InAl2B2N5 (Imm2), -3% uniaxial strain along [001] by SOGGA11 => cell volume per atom 9.0 Å^3/atom
CdHgTe2 (P-4m2), 1 + 1 superlattice by PET-MAD-S 1.6 (machine-learned potential) => cell volume per atom 35.4 Å^3/atom
PdPt2Sb2 (R-3m, rhombohedral) by MS1 => cell volume per atom 19.4 Å^3/atom
BaSrNBr (R3m) by LDA => cell volume per atom 24.8 Å^3/atom
CuCd2InSe4 (Cm, monoclinic) by PET-OMat-S (machine-learned potential) => cell volume per atom 27.6 Å^3/atom
In3AlSb2As2 (R3m, rhombohedral), +1.2% biaxial strain parallel to (0001) by PBEsol => cell volume per atom 30.4 Å^3/atom
lonsdaleite (C) (P63/mmc) by TPSS => cell volume per atom 5.7 Å^3/atom [measured: volume 5.66 Å³/atom (diffraction)]
Ti2NiAg (P4mm) by PBEsol => cell volume per atom 14.8 Å^3/atom
Cd3HgS2Te2 (P3m1, trigonal) by B1WC => cell volume per atom 29.2 Å^3/atom
HfSiO4 (hafnium(IV) silicate) (P6_3mc, hexagonal) by r²SCAN => cell volume per atom 22.9 Å^3/atom [measured: HfSiO4 (I41/amd): volume 10.73 Å³/atom (diffraction)]
MgIrZn (Imma, orthorhombic) by PBEsol => cell volume per atom 15.5 Å^3/atom
HgIn2Se2Te2 (C2, monoclinic) by LDA => cell volume per atom 30.7 Å^3/atom
HfZrZnAg (P4mm, tetragonal) by PET-MAD-S 1.6 (machine-learned potential) (remark: doubtful: it relaxed to a cell whose proportions differ from the given one's by over 8%) => cell volume per atom 19.1 Å^3/atom
GaAl2P2As (I-4m2, tetragonal), [110] axis strained uniaxially by +3% by PBEsol+D3 => cell volume per atom 21.2 Å^3/atom
CsNdS2 (P6_3/mmc, hexagonal) by HSE06 => cell volume per atom 31.2 Å^3/atom
Y2C electride (R-3m) by optPBE-vdW => cell volume per atom 23.0 Å^3/atom [measured: volume 22.71 Å³/atom (diffraction)]
BeCN2 (I-4m2, tetragonal), at a pressure of 5 GPa by TPSS => cell volume per atom 9.2 Å^3/atom
Nowotny–Juza lithium zinc arsenide by r²SCAN => cell volume per atom 17.2 Å^3/atom
CaLaSe2 (P4/mmm, tetragonal) by SG4 => cell volume per atom 26.3 Å^3/atom
CaMnCr4Se8 (F-43m, cubic), [111] axis strained uniaxially by +1% by HISS => cell volume per atom 23.1 Å^3/atom
HfPbSi2O8 (I-4m2) by SG4 => cell volume per atom 11.2 Å^3/atom
FeSi-type PdAl, -1% biaxial strain parallel to (001) by PET-MAD-S 1.6 (machine-learned potential) => cell volume per atom 14.2 Å^3/atom
TaHfRu6 (P4/mmm, tetragonal) by BEEF-vdW => cell volume per atom 15.2 Å^3/atom
ordered Na2.5Li0.5Sb (P4/mmm, tetragonal) by HSE06 => cell volume per atom 25.3 Å^3/atom
Zn2Cd2SeS3 (P1, triclinic) by Stillinger-Weber (force field) => cell volume per atom 23.1 Å^3/atom
Cd4S3Se (I4/mmm), +2% uniaxial strain along [100] by r2SCAN-L => cell volume per atom 21.3 Å^3/atom
Ge2Nb2O7 (C2/m, monoclinic) by optPBE-vdW => cell volume per atom 13.5 Å^3/atom
CsLiZnO2 (P3m1, trigonal) by PBEsol => cell volume per atom 14.5 Å^3/atom
Rb2AuBi (Cmcm, orthorhombic) by HSE06 => cell volume per atom 40.4 Å^3/atom
BaAg2S2 (I41/amd) by PBEsol => cell volume per atom 25.6 Å^3/atom [measured: BaAg2S2 (P-3m1): volume 23.97 Å³/atom (diffraction)]
chalcopyrite copper gallium ditelluride by HSE06 => cell volume per atom 27.6 Å^3/atom
LaCu2Au (P4/mmm, tetragonal) by LDA => cell volume per atom 18.8 Å^3/atom